DFT results

| crystal | symmetry | system | theory | remark | result | experiment |
|---|---|---|---|---|---|---|
| PdNiSi | P31m, no. 157 | germanium-on-silicon substitution (next to 6 Ni and 3 Pd), site fraction 1/9 | rev-vdW-DF2 | doubtful: it includes the strain energy of another functional's geometry | substitution energy 0.92 eV | - |
| PbGe3Se4 | I4/mmm | - | LDA | - | enthalpy of formation -0.26 eV/atom | - |
| HfB₂ | - | slab cut parallel to the (112̄0) plane, slab thickness of about 8 Å | PBEsol | - | density of states within about 0.2 eV of the Fermi energy 0.442 states/eV per atom | - |
| Li4Au2SiSn | R3m | - | PBEsol | - | density of states within about 0.4 eV of the Fermi energy 0.244 states/eV per atom | - |
| PdInSn(112̄0) slab | P3m1, no. 156 | 6.8-Å-thick slab | revPBE | doubtful: it includes the strain energy of another functional's geometry | γ_surf 0.51 J m⁻² | - |
| Ti(101̄0) slab | P6/mmm, no. 191 | 10.6-Å-thick slab | PBEsol | - | density of states within about 0.2 eV of the Fermi energy 1.332 states/eV per atom | - |
| PbCdTe₂(112̄0) slab | R3̄m, no. 166 | 9.0-Å-thick slab | LDA | - | electron affinity (EA) 4.53 eV | - |
| rock-salt NaBr(0 0 1) slab | Fm3̄m, no. 225 | 6.0-Å-thick slab | LDA+SOC | - | electron affinity (EA) 2.67 eV | NaBr (Fm-3m): electron affinity = 0.4 eV (experimental parameter quoted from the review by Poole et al.) |
| ScAlN2 | P4/mmm | - | vdW-DF2 | - | incompressibility 182 GPa | - |
| PtBiSb | R3, no. 146 | - | PBEsol | - | enthalpy of formation -0.37 eV/atom | - |
| MgZnSSe | P3m1, no. 156 | neutral zinc monovacancy, 36-atom supercell, referenced to the pure elements | MACE-MPA-0+D3(BJ) (machine-learned potential) | - | formation energy E_f 3.19 eV | - |
| HgCdSe₂ | - | slab cut parallel to the (112̄0) plane, thickness ~9 Å, Te replacing the outermost Se atoms | PBEsol | - | electron affinity (EA) 4.27 eV | - |
| MgAg₂ | Cmcm, no. 63 | - | PET-OMAD-S (machine-learned potential) | - | average volume per atom 17.2 Å^3/atom | - |
| Cd4SeS3 | Pm-3m | - | MACE-MPA-0 (machine-learned potential) | - | incompressibility 68 GPa | - |
| ZnIn₂GeO₆ | R3̄, no. 148 | neutral indium antisite on the germanium site, 40 atoms per supercell | PBE | doubtful | net magnetic moment of the simulation cell (spin only) 0.397 μB; largest atomic spin magnetic moment 0.025 μB | - |
| HfZrSi₂(0 1 0) slab | Pmc2₁, no. 26 | 10.5-Å-thick slab | r2SCAN | - | calculated bandgap energy 0.00 eV | - |